Computed values

YAlO3 (space group Imma), neutral Al-on-Y antisite, 40-atom cell, from the pure elements; SevenNet-0+D3(BJ) (machine-learned potential); E$_{f}$ 3.72 eV
LiAlO$_{2}$ (space group P4$_{1}$2$_{1}$2); PBE; volume 10.7 Å3/atom [measured: volume = 10.43 Å³/atom (345 K, diffraction)]
ZrTiPt$_{2}$Si$_{2}$ (space group Pmn2$_{1}$); PBEsol; formation energy per atom -1.15 eV per atom
cristobalite-like GeSe$_{2}$ (space group I$\bar{4}$2d), (110)-oriented surface, thickness t = 6.1 Å; r2SCAN (remark: doubtful: it includes the strain energy of another functional's geometry); surface energy γ 0.55 J m⁻²
α-Fe2O3 (space group R-3c); rigid-ion Morse (force field); volume 9.5 Å3/atom [measured: volume = 10.06 Å³/atom (diffraction)]
ScAu3 (space group P63/mmc), (0001) surface, 4.8 Å film; LDA (remark: doubtful); density of states within about 0.2 eV of the Fermi energy 0.399 states/eV per atom
CuO (space group P4$_{2}$/mmc), (101)-oriented surface, thickness t = 10.1 Å; PBEsol; density of states within about 0.2 eV of the Fermi energy 0.601 states/eV per atom
HfTiVN3 (space group P3m1); LDA; density of states within about 0.4 eV of the Fermi energy 0.510 states/eV per atom
In4Ga4SSe7 (space group Pm); SevenNet-0+D3(BJ) (machine-learned potential); formation energy per atom -0.53 eV per atom
ordered inverse spinel Mg$_{2}$TiO$_{4}$, N atom occupying an O lattice site ($\mathrm{N_{O}}$) (next to 3 Mg and 1 Ti), substituted fraction x = 1/16; PBE+U; net magnetic moment of the simulation cell (spin only) 1 Bohr magnetons; largest atomic spin magnetic moment 0.664 Bohr magnetons
Hf$_{2}$Zr$_{2}$Si$_{4}$Se$_{3}$S (space group I4mm); PET-OMAD-S (machine-learned potential); shear modulus (VRH average) 75.97 GPa; aggregate Young's modulus Y (VRH) 187.3 GPa; highest zone-center phonon frequency of the computed cell 369.6 cm⁻¹; ΔH$_{mix}$ relative to HfZrSi$_{2}$S$_{2}$ (P4mm) and HfZrSi$_{2}$Se$_{2}$ (P4mm) 8.387 meV/atom; Poisson's ratio ν$_{H}$ in the Hill approximation 0.233; aggregate compressional wave velocity V$_{P}$ 5.465 km s⁻¹
LiRuGa$_{2}$ (space group Fm$\bar{3}$m), (110)-oriented surface, thickness t = 10.7 Å; PBEsol (remark: doubtful: it includes the strain energy of another functional's geometry); surface energy γ 1.18 J m⁻²
TaMoSe4 (space group P-6m2), neutral Mo-on-Ta antisite, 24-atom cell; rev-vdW-DF2 (remark: doubtful); density of states within about 0.4 eV of the Fermi energy 0.312 states/eV per atom
InGaN$_{2}$ (space group P3m1); PET-MAD-S 1.6+D3(BJ) (machine-learned potential); formation energy per atom -0.36 eV per atom
Fe$_{7}$NiB$_{4}$ (space group Amm2); PBE; crystal density 7.591 g/cm3; nearest-neighbor distance averaged over all atoms 2.119 Å; lattice parameter a 4.227 Å; lattice parameter b 7.124 Å; unit cell dimension c 7.161 Å; mean interatomic distance between nickel and its 15 nearest neighbouring atoms 2.494 Å
diamond cubic Si (space group Fd-3m), (111) surface, 6.3 Å film, hydrogen-capped; r2SCAN; computed minimum direct energy gap 2.325 eV [measured: bulk Si (diamond, Fd-3m): smallest direct gap = 3.4 eV (approximate)]
BiSbTe3 (space group R3m), sheet, 2 layers; PET-MAD-S 1.6+D3(BJ) (machine-learned potential); cleavage energy E$_{cl}$ 0.35 J m⁻²
BaPtSi$_{3}$ (space group I4mm), neutral C at an interstitial site ($\mathrm{C_{i}}$), 25-atom cell, chemical potentials of the pure elements; r2SCAN; E$_{f}$ 1.28 eV
WTeMo$_{2}$O$_{12}$ (space group Imm2); PET-MAD-S 1.6 (machine-learned potential); highest zone-center phonon frequency of the computed cell 1052 cm⁻¹
C54 TiGe$_{2}$, (100)-oriented surface, thickness t = 6.2 Å; PBEsol; nearest-neighbor distance averaged over all atoms 2.546 Å; distance between the top and bottom atomic planes of the slab 5.054 Å; shortest interatomic distance 2.509 Å
MgZnW$_{2}$O$_{8}$ (space group P2), vanadium atom occupying a W lattice site (site 1 of 2), substituted fraction x = 1/8; PBE (remark: doubtful); substitution energy 2.02 eV
CsCl-type LiAg (space group Pm$\bar{3}$m), (110)-oriented surface, thickness t = 17.6 Å; PBE (remark: doubtful: it includes the strain energy of another functional's geometry); surface energy γ 0.62 J m⁻²
Lu$_{4}$NiCd (space group F$\bar{4}$3m), neutral Lu-site vacancy ($\mathrm{V_{Lu}}$) (next to 2 Ni), 24-atom cell, chemical potentials of the pure elements; PBE (remark: doubtful: it includes the strain energy of another functional's geometry); E$_{f}$ 2.50 eV
Rh$_{3}$Si$_{2}$ (space group P$\bar{3}$m1), (0001)-oriented surface, thickness t = 10.1 Å; revPBE (remark: doubtful: it includes the strain energy of another functional's geometry); surface energy γ 1.63 J m⁻²
SiC (space group P3m1), N atom occupying a C lattice site ($\mathrm{N_{C}}$) (site 3 of 5), substituted fraction x = 1/20; PBEsol+D3 (remark: doubtful: it includes the strain energy of another functional's geometry); substitution energy -1.14 eV
monoclinic ZnWO$_{4}$, (001)-oriented surface, thickness t = 12.3 Å; WC; computed band-gap energy 2.75 eV
rocksalt LiCl, (110)-oriented surface, thickness t = 12.6 Å; PBEsol; ionization potential (IP) 6.66 eV
RhPt (space group R$\bar{3}$m), (10$\bar{1}$0)-oriented surface, thickness t = 3.9 Å; PBE; electron work function 5.16 eV
Ti$_{5}$NbN$_{6}$ (space group C2/m); PET-OMAD-S (machine-learned potential); shear modulus (VRH average) 153.4 GPa; aggregate Young's modulus Y (VRH) 387.9 GPa
Ta$_{3}$AlC$_{2}$ MAX phase; r2SCAN; density of states within about 0.4 eV of the Fermi energy 0.181 states/eV per atom
TaWSi$_{4}$ (space group C2/m), neutral W-site vacancy ($\mathrm{V_{W}}$), supercell size: 36 atoms; PBE; mean radial displacement of the defect's first coordination shell (positive outward) -0.050 Å; maximum atomic displacement in the host lattice 0.105 Å
CdS (space group P63mc), (10-10) surface, 10.9 Å film; PBEsol (remark: doubtful: it includes the strain energy of another functional's geometry); surface energy γ 0.47 J m⁻²